formula & space group & case & experimental value & functional & result \\
\hline
CsGdS2 & #166 & - & - & r²SCAN & largest atomic moment 6.97 μB; magnetisation 0.00 T; lead of parallel spins over the best other order -2 meV per magnetic atom \\
Ti5Se4S2Cl8 & P-1 & - & - & HSE & calculated least direct gap 0.82 eV \\
BaFe2O8Si2 & #150 & - & - & r2SCAN+U & density 3.54 g/cm³; energy above competing phases 29 meV/atom \\
LaSbTe & #62 & - & - & r²SCAN & density 6.73 g/cm³; energy above competing phases 27 meV/atom; cohesive energy 4.37 eV/atom \\
LaAg3F12 & R3 & - & - & r²SCAN & energy to give off F2 1.06 eV per molecule; mass that the first step gives off as F2 2.8 % \\
Fe2O3 & Imma & - & Fe2O3 (α, corundum, R-3c): ordered moment = 5 μB (for Fe); Fe2O3 (γ): saturation magnetisation = 0.52 T (298 K) & r2SCAN+U & largest atomic moment 3.97 μB; magnetisation 0.53 T; lead of parallel spins over the best other order -279 meV per magnetic atom \\
Th3P4-type La3S4 & - & - & formation enthalpy = -401 kcal/mol (298 K) & GGA-PBE & formation energy -2.17 eV/atom \\
BiCsP2S6 & #4 & - & - & DD-r2SCANH with spin-orbit coupling & calculated band gap 2.93 eV \\
F18Mn5Ni4 & #136 & - & - & r2SCAN+U & formation energy -2.66 eV/atom \\
DyRh2Si2 & #139 & - & - & GGA-PBE & volume 16.4 Å³/atom \\
ClF3Tc & #116 & - & - & r²SCAN & largest altermagnetic splitting 0.24 eV; mean altermagnetic splitting 0.038 eV; lead of the best altermagnetic order over the best other 0.7 meV per magnetic atom \\
CaYNiSi2 & C2/m & - & - & r²SCAN & density 4.12 g/cm³; energy above competing phases 89 meV/atom; cohesive energy 4.73 eV/atom; states at Fermi level 0.46 per eV per atom \\
F6KPdRh & #146 & - & - & r²SCAN & volume 15.1 Å³/atom \\
AuBiIn3 & #129 & - & - & r²SCAN & density 9.23 g/cm³; energy above competing phases 37 meV/atom; cohesive energy 2.77 eV/atom; states at Fermi level 0.32 per eV per atom \\
FeO3Sr & #194 & - & FeO3Sr (perovskite, Pm-3m): density = 5.488 g/cm³ (from unit-cell volume) & r²SCAN & density 5.56 g/cm³; energy above competing phases 7 meV/atom; cohesive energy 5.27 eV/atom; states at Fermi level 0.19 per eV per atom \\
LiTlSnTe2 & P4/nmm & - & - & HSE & calculated least direct gap 1.01 eV \\
CoO2 & Pa-3 & - & CoO2 (Cm): volume = 10.12 Å³/atom (diffraction) & r2SCAN+U & volume 8.0 Å³/atom \\
Li3TlO2 & P-3m1 & - & - & r2SCANh & calculated band gap 2.33 eV \\
MnSe2Zn & #26 & - & - & HSE & calculated band gap 2.92 eV \\
GdScSi & #139 & - & - & r²SCAN & largest atomic moment 7.32 μB; magnetisation 1.35 T; size of the spin polarisation at Fermi level 59 %; lead of parallel spins over the best other order 51 meV per magnetic atom \\
Mn4FeP3 & P6322 & - & - & GGA-PBE & formation energy -0.42 eV/atom \\
F4V & #64 & - & - & r2SCAN+U+rVV10 & net magnetic moment 0.00 μB/atom \\
O8Ta2Zn3 & #15 & - & volume = 12.26 Å³/atom (diffraction) & r2SCANh & volume 11.1 Å³/atom \\
Ca3AsN & Pm-3m & - & - & diffusion Monte Carlo on cohesion (with LDA's fixed nodes, against r2SCAN) & correction by diffusion Monte Carlo to the cohesive energy -0.21 eV per atom \\
O6ReSr2Ti & #225 & - & - & r²SCAN & density 6.86 g/cm³; cohesive energy 6.18 eV/atom \\
BaF3Li & #194 & - & - & r²SCAN & formation energy -3.77 eV/atom \\
NiS2 & P21/c & no spin & NiS2 (Pa-3): density = 4.435 g/cm³ (300 K) & r2SCAN+rVV10 & density 4.13 g/cm³; cohesive energy 4.04 eV/atom; states at Fermi level 0.046 per eV per atom \\
Br4LiRbZn & #82 & - & - & r²SCAN & volume 36.6 Å³/atom \\
Fe(OH)3·H2O & #1 & - & - & r2SCAN+U+rVV10 & net magnetic moment 0.00 μB/atom \\
AgBaMg2 & #63 & - & - & GGA-PBE & formation energy -0.21 eV/atom \\
Ba3FeSbO7 & I4mm & - & - & r2SCAN linear response & magnon bandwidth by linear response 75 meV; Curie-Weiss temperature by linear response -625 K; magnon speed by linear response 32.7 km/s \\
D023 Al3Ti & - & - & - & r²SCAN & volume 15.6 Å³/atom \\